First-principles data

A neutral Hf-on-Zr antisite in HfZrO4 in Pmmn (48-atom cell) was studied in GGA-PBEsol, where its mean radial displacement of the defect's first coordination shell (positive outward) equals -0.015 Å and its largest displacement of a host atom equals 0.017 Å.
Within GGA-PBE, the (11-20) surface of CaGa2Sb2 in R-3m (4.4 Å film) is found to have a specific surface energy of 0.5 J/m².
Within DFT-LDA, ilmenite-type CdSnO$_3$ is found to have a formation energy of -1.6 eV/atom.
Se in P3121 was studied in PBE+D4, where its calculated E$_{gap}$ equals 0.4 eV. As measured, it has a band gap of 1.8 eV (hexagonal selenium, quoted experimental value).
HfTiZrSe$_4$Te$_2$ in Cm, #8 was studied in PET-OMat-S (machine-learned potential) (remark: doubtful: it includes the strain energy of another functional's geometry), where its formation energy equals -1.1 eV/atom.
ordered LiIn$_{0.5}$Ga$_{0.5}$O$_2$ in P$\bar{3}$m1, #164 was studied in PBE+D3, where its hole conductivity effective mass (directional harmonic mean) equals 1.416 m_0.
A sheet of WSeS in C2/m (1 layer) was studied in optB86b-vdW, where its electron affinity equals 3.7 eV.
Within PET-OMAD-S (machine-learned potential), Cs$_2$SnBrCl$_2$I$_3$ in Cm, #8 is found to have a formation energy of -1.3 eV/atom.
Within GGA-PBEsol, In$_2$BN$_3$ in Cmc2$_1$, #36 is found to have a density ρ of 6.929 g/cm³, a mean nearest-neighbor separation of 1.777 Å, a cell length a of 9.710 Å, a unit-cell edge length b of 5.576 Å, a lattice parameter c of 5.001 Å and a mean interatomic distance between indium and its 4 nearest neighbouring atoms of 2.162 Å.
Within DFT-LDA, a (001)-oriented film of LuN (≈10-Å-thick layer) is found to have a calculated E$_{gap}$ of 0.0 eV.
InGa$_2$P$_2$As in I$\bar{4}$m2, #119 was studied in PBEsol+D3(BJ), where its calculated largest E$_g$ near the Fermi energy equals 0.494 eV and its calculated gap between the highest occupied and lowest unoccupied levels equals 0.494 eV.
Within AM05, YSe in Immm is found to have a calculated E$_{gap}$ of 0.0 eV. In the lab, YSe (Fm-3m) shows a band gap of 0 eV (a metal, no gap).
C substituting for N (CN) (site 3 of 4) in GeSi$_2$N$_4$ in P2$_1$/m, #11 (1 of 16 replaced) was studied in DFT-LDA, where its calculated largest E$_g$ near the Fermi energy equals 2.903 eV and its calculated gap between the highest occupied and lowest unoccupied levels equals 0.121 eV.
Cl substituting for N in TaMoCN in P-6m2 (1 in 8) was studied in GGA-PBEsol (remark: doubtful), where its substitution energy E$_{sub}$ equals 1.2 eV.
Sc4AlInN6 in C2/m was studied in GGA-PBE, where its cell length a equals 16.31 Å, its unit-cell edge length b equals 3.185 Å, its lattice parameter c equals 5.521 Å and its lattice angle β of the conventional cell equals 109.5 °.
Within r2SCAN meta-GGA, a neutral Al-on-As antisite (AlAs) (site 4 of 4) in Al$_3$As$_2$Sb in P3m1, #156 (36-site supercell) is found to have a calculated largest E$_g$ near the Fermi energy of 0.667 eV and a calculated gap between the highest occupied and lowest unoccupied levels of 0.000 eV.
Within HSE06@PBE, a 2D slab of ordered W$_{0.5}$Mo$_{0.5}$S$_{1.5}$Se$_{0.5}$ in Pm, #6 (1-layer) is found to have a calculated E$_{gap}$ of 2.3 eV.
AlCu(110) surface in P4/mmm, #123 (7.9 Å thick film) was studied in GGA-PBEsol, where its calculated E$_{gap}$ equals 0.0 eV. Experimentally, bulk AlCu (C2/m) has a band gap of 0 eV (metallic, no gap).
ordered Cd$_{0.5}$Zn$_{0.5}$Se(11$\bar{2}$0) surface in R3m, #160 (8.3 Å thick film) was studied in GGA-PBEsol, where its IP equals 5.7 eV.
Within GGA-PBEsol, ordered Zr$_{0.6}$Ti$_{0.4}$N(100) surface in C2/m, #12 (14.2 Å thick film) is found to have a calculated E$_{gap}$ of 0.0 eV.
Within r2SCAN meta-GGA, Th$_3$Co$_3$SnPb$_2$ in Amm2, #38 is found to have a mean interatomic distance between lead and its 12 nearest neighbouring atoms of 3.161 Å.
Within PET-OMAD-S (machine-learned potential), LiGaC in F$\bar{4}$3m, #216 is found to have an average volume per atom of 10 Å3/atom.
NbMn in R$\bar{3}$m, #166 was studied in GGA-PBE, where its average volume per atom equals 15 Å3/atom.
ordered Zr$_{0.5}$Ti$_{0.5}$N(110) surface in P4/mmm, #123 (4.4 Å thick film) was studied in vdW-DF, where its density of states within about 0.2 eV of the Fermi energy equals 0.516 states/eV per atom.